Calculated properties

Calculations on orthorhombic potassium monoferrite (KFeO2) [Pbca] with HSE yield a theoretical electronic band gap of 4.76 eV.

With r2SCAN+rVV10, we obtain for monoclinic BaIn2O4 [P2_1/c] a theoretical E_g^dir of 1.85 eV. In experiments on it, the band gap is 2.8 eV (monoclinic, powder, diffuse reflectance).